Computed values

crystal	symmetry	case	experimental value	theory	remark	result
HfGe	#63	-	-	optB88-vdW	doubtful	mean Fermi velocity ⟨v_F⟩ 4.288 10⁵ m/s
TiAuZn2	P4/mmm	-	-	DFT-r2SCAN	-	V/N 15.5 Å^3/atom
VMoN	#129	-	-	PET-OMAD-S (machine-learned potential)	-	V/N 10.8 Å^3/atom
SrNiSeO6	#149	at 4 GPa	-	revTPSS	-	V/N 12.1 Å^3/atom
Hf2BSe MAX phase	-	-	-	DFT-r2SCAN	-	phonon-limited basal-plane resistivity at 300 K 18.83 μΩ·cm; ρ_c (phonon-limited, 300 K) 114.6 μΩ·cm; e-ph coupling constant 0.354; electronic MFP λ_e (T = 300 K) 6.477 nm
CaNi3Al2	P6/mmm	-	-	DFT (LDA)	doubtful	DOS within ~0.2 eV of E_F 0.382 states/eV per atom
Co2FeAl	Fm-3m	-2.4% uniaxial strain along [001]	CoFe0.5Al0.5 (Pm-3m): ordered moment = 2.68 μB (film, 10 nm, for Fe, 300 K, XMCD sum rules)	MVS	-	DOS within ~0.2 eV of E_F 0.496 states/eV per atom; mean Fermi velocity ⟨v_F⟩ 4.393 10⁵ m/s; electron spin polarization in an energy window around E_F -32.88 %; largest on-site spin moment 2.977 μ_B
Fr2Rb2Cu3AgTe4	#8	-	-	HSEsol	-	V/N 32.8 Å^3/atom
BaCuGaGe2	#119	-	-	DFT-PBEsol	-	formation enthalpy -0.39 eV atom⁻¹
SnHgSe2	#160	-	-	DD-r²SCANH	-	calculated VBM–CBM gap 0.71 eV
HgCd5S3Se3	#156	-	-	DFT-r2SCAN	without LO-TO splitting	highest-frequency Γ mode without LO–TO splitting 285 1/cm
CrFe4	#139	-	-	TM	doubtful	DOS within ~0.2 eV of E_F 0.776 states/eV per atom; electron spin polarization in an energy window around E_F 21.70 %; largest on-site spin moment 2.409 μ_B
hafnium monosulfide	#109	-	-	DFT-r2SCAN	-	crystallographic density D_x 10.22 g cm⁻³; average nearest-neighbor distance 2.598 Å; a-axis length 3.398 Å; length of lattice vector c 11.85 Å; minimum nearest-neighbour distance for Hf 2.598 Å
YZrF6	#225	uniaxially strained by +1.5% along [110]	-	DFT-r2SCAN	-	DOS within ~0.2 eV of E_F 0.971 states/eV per atom; E(ε) − E(0) -0.157 meV atom⁻¹; uniaxial stress (tension positive) -0.110 GPa
Zr2Pd2LiAg	Amm2	-	-	DFT-HSE06	-	V/N 17.6 Å^3/atom
NbTaSi2C4	P3m1	-0.8% uniaxial strain along [11-20]	-	DFT-HSE06	-	calculated VBM–CBM gap 0.00 eV
CsGeAs	#156	-	-	PET-OMat-S (machine-learned potential)	-	second-order elastic constant C44 13.85 GPa; ν_H 0.358; longitudinal wave velocity of the polycrystalline aggregate 2.708 km/s; shear sound speed (polycrystalline) 1.272 km/s; elastic Debye temperature θ_D 133.7 K
AlInN2	#115	uniaxially strained by +1% along [100]	-	PET-OMat-S (machine-learned potential)	-	E(ε) − E(0) 0.884 meV atom⁻¹; uniaxial stress (tension positive) 2.153 GPa
Cu4SiGeS4Te2	#8	-	-	MACE-MPA-0 (machine-learned potential)	-	K_0 55 GPa
SiSe2F5	C2/m	+2.25% shear strain between [100] and [010]	-	r²SCAN+D3(BJ)	-	DOS within ~0.2 eV of E_F 0.111 states/eV per atom; E(ε) − E(0) 0.808 meV atom⁻¹; τ 0.732 GPa
Rb4KAgTe2H2	#139	-	-	PET-MAD-S 1.6 (machine-learned potential)	doubtful: the cell and its end members may not have kept one structure	mixing energy relative to Rb2KTeH and Rb2AgTeH in the P4/mmm structure -46.65 meV atom⁻¹
TiNbMoIr	#216	-	-	DFT-r2SCAN	-	DOS within ~0.2 eV of E_F 0.330 states/eV per atom; mean Fermi velocity ⟨v_F⟩ 4.340 10⁵ m/s
CuAl3As2Se2	#115	-	-	DFT-r2SCAN	-	lowest Γ-point phonon frequency excluding acoustic modes (imaginary reported as negative) 61.14 1/cm; direction-averaged optical dielectric constant 7.585; long-wavelength refractive index n_∞ averaged over polarisation directions 2.754
PdPt7Ge2	Cm	-	-	r²SCAN+rVV10	-	V/N 15.9 Å^3/atom
nickel monoboride	#141	-	NiB (orthorhombic, Cmcm): formation enthalpy = -46.4 kJ/mol (298 K)	DFT-HSE06	doubtful: it includes the strain energy of another functional's geometry	formation enthalpy -0.20 eV atom⁻¹
TiNiCoAl	F-43m	at 8 GPa	-	SevenNet-l3i5 (machine-learned potential)	-	lowest Γ-point phonon frequency excluding acoustic modes (imaginary reported as negative) 96.15 1/cm
CaAl2B2O7	R32	at 2 GPa	-	HISS	-	calculated VBM–CBM gap 7.54 eV
LaYSc2Au4Ga4	#12	-	-	DFT-r2SCAN	-	V/N 20.3 Å^3/atom
Ga2Al3P3As2	Imm2	-	-	DFT (LDA)	doubtful: it includes the strain energy of another functional's geometry	formation enthalpy -0.47 eV atom⁻¹
TiCu2	#191	-	-	DFT-PBEsol	-	formation enthalpy -0.13 eV atom⁻¹
Mg5Se2Te3	#119	uniaxially strained by -1.6% along [001]	-	DFT-r2SCAN	-	V/N 30.5 Å^3/atom
MgZr3N	Pmmm	at 8 GPa	-	DFT (LDA)	-	DOS within ~0.2 eV of E_F 0.609 states/eV per atom